We ran BEEF-vdW on BaMg2Ge2 (space group I4/mmm, No. 139) and found that its atomic volume is 25.4 Å^3/atom. As measured, it has a volume of 24.71 Å³/atom (diffraction).
We ran r2SCAN+D4 on AgSO4 (space group I-4, No. 82) and found that its atomic volume is 13.1 Å^3/atom.